Calculated properties

cubic ScZrRh$_{2}$ (space group Fm$\bar{3}$m) was studied in r2SCAN, where its volume per atom equals 17 Å3/atom. Within PET-OMat-S (machine-learned potential), orthorhombic PtPd$_{2}$ (space group Cmcm) is found to have a lowest q = 0 optical phonon frequency ν$_{opt}$ (minus sign if imaginary) of 100.9 cm^-1. Ti2CoPtNi2Zn2 (space group C222) was studied in optPBE-vdW, where its N(E) within ~0.4 eV of E$_{F}$ equals 0.566 states/eV per atom and its mixing energy relative to TiPtNiZn and TiCoNiZn in the I$\bar{4}$m2 structure equals 12.34 meV atom⁻¹. trigonal Sr$_{2}$TeI$_{2}$ (space group P$\bar{3}$m1) (under biaxial strain of -1% in the (0001) plane) was studied in LDA, where its strain energy per atom equals 1.046 meV atom⁻¹ and its average in-plane stress (σ$_{xx}$ + σ$_{yy}$)/2 (tensile > 0) equals -0.371 GPa. Within BEEF-vdW, Sn2Se (space group P63/mmc) (remark: without LO-TO splitting) is found to have an ω$_{max}$(Γ) of 129 cm^-1. Within HSE06, monoclinic Sn$_{3}$Ge$_{5}$ (space group Cm) (remark: doubtful: it includes the strain energy of another functional's geometry) is found to have an E$_{form}$ of 0.1 eV atom⁻¹. trigonal Sn$_{2}$ZnSSe$_{2}$ (space group P3m1) was studied in PET-MAD-S 1.6 (machine-learned potential), where its E$_{form}$ equals -0.5 eV atom⁻¹. Li2Ag2TiS4 (space group I-42m) was studied in HSE06, where its theoretical bandgap equals 2.5 eV. orthorhombic HfTi$_{2}$Ga (space group Pmmm) was studied in PBEsol, where its theoretical bandgap equals 0.0 eV. Within optB88-vdW, zinc-blende manganese telluride (at the lattice parameters of MgTe) is found to have a maximum local spin moment of 4.347 μ_B. As measured, unstrained MnTe (hexagonal NiAs type, P63/mmc) has an ordered moment of 4.8 μB (for Mn, neutron diffraction). tetragonal ScInBiO$_{2}$ (space group I4mm) (under biaxial strain of +1.2% in the (001) plane) was studied in r2SCAN (remark: without LO-TO splitting), where its ω$_{max}$(Γ) equals 540 cm^-1. tetragonal CaZrIr (space group P4/nmm) was studied in HSE03+SOC, where its theoretical bandgap equals 0.0 eV. rhombohedral V$_{2}$MoN$_{3}$ (space group R32) (at the lattice parameters of Ta$_{2}$MoN$_{3}$) was studied in TPSS, where its N(E) within ~0.2 eV of E$_{F}$ equals 0.540 states/eV per atom. Ra2AuInO4 (space group P4/mmm) (-0.75% biaxial strain in the (110) plane) was studied in r2SCAN (remark: without LO-TO splitting), where its ω$_{max}$(Γ) equals 654 cm^-1. Within PBEsol, InAlTe2 (space group R-3m) is found to have a volume per atom of 27 Å3/atom. Within HSE06, tetragonal YV$_{2}$Sn$_{2}$ (space group I4/mmm) (at the lattice parameters of YV$_{2}$Ge$_{2}$) is found to have a theoretical bandgap of 0.0 eV. monoclinic Au$_{2}$CaGeSe$_{2}$Te$_{2}$ (space group C2) was studied in rev-vdW-DF2 (remark: doubtful: it relaxed to a cell whose proportions differ from the given one's by over 8%), where its directional harmonic mean hole mass ⟨1/m$_{h}$*⟩⁻¹ equals 0.503 m_0. tetragonal ZnY$_{2}$ScN (space group P4/mmm) was studied in r2SCAN, where its unit-cell edge length a equals 4.798 Å, its unit cell dimension c equals 4.358 Å, its ρ$_{calc}$ equals 5.002 g/cc, its nearest-neighbor distance averaged over all atoms equals 2.479 Å and its mean bond length at the Zn site for 12-fold coordination equals 3.291 Å. Within PBEsol, trigonal Mg$_{2}$Zn$_{4}$SeS$_{4}$Te (space group P3) is found to have a transverse acoustic velocity v$_{T}$ in polycrystalline form of 2.426 km s⁻¹ and a Debye temperature from elastic constants of 288.4 K. tetragonal Ir$_{4}$Ru (space group I4/m) was studied in HSE06, where its volume per atom equals 14 Å3/atom. tetragonal Cs$_{4}$TlI$_{4}$Cl (space group I4) was studied in PET-OMat-S (machine-learned potential), where its E$_{form}$ equals -1.6 eV atom⁻¹. hexagonal ZrNiGe (space group P6$_{3}$mc) was studied in HSE06, where its theoretical bandgap equals 0.0 eV. Within TASK, trigonal silicon phosphide (SiP) (space group P$\bar{3}$m1) (under biaxial strain of +0.5% in the (0001) plane) is found to have a theoretical smallest direct gap of 2.493 eV. Experiment gives unstrained SiP (Cmc21) a band gap of 1.71 eV. Within HSE03, hexagonal ZnCu (space group P$\bar{6}$m2) is found to have a N(E) within ~0.2 eV of E$_{F}$ of 0.264 states/eV per atom and a Fermi velocity averaged over the Fermi surface of 11.93 10⁵ m/s. Within r2SCAN+SOC, cubic V$_{7}$Rh (space group Im$\bar{3}$m) is found to have a N(E) within ~0.2 eV of E$_{F}$ of 1.203 states/eV per atom. Within LDA, rhombohedral SrCaF$_{4}$ (space group R$\bar{3}$m) (remark: doubtful: it includes the strain energy of another functional's geometry) is found to have an E$_{form}$ of -4.2 eV atom⁻¹. Within r2SCAN, Cr2Mn (space group Cmcm) (+0.8% biaxial strain in the (010) plane) is found to have a lowest q = 0 optical phonon frequency ν$_{opt}$ (minus sign if imaginary) of 131.3 cm^-1. Within PBEsol, orthorhombic TaBiV$_{2}$O$_{10}$ (space group Amm2) is found to have a volume per atom of 16 Å3/atom. Within PET-OMat-S (machine-learned potential), rhombohedral Ti$_{2}$V$_{3}$Fe (space group R$\bar{3}$m) is found to have an E$_{form}$ of -0.2 eV atom⁻¹. orthorhombic CsRb$_{2}$MgBr$_{5}$ (space group Immm) (under biaxial strain of +1.5% in the (100) plane) was studied in PBEsol, where its static k value equals 8. Within PBEsol, hexagonal Ti$_{2}$ZrMoN$_{4}$ (space group P$\bar{6}$m2) (remark: without LO-TO splitting) is found to have an ω$_{max}$(Γ) of 581 cm^-1. Pb4Mg2S3Se3 (space group C2/m) was studied in r2SCAN (remark: doubtful), where its conduction-band effective mass equals 0.24 m_0.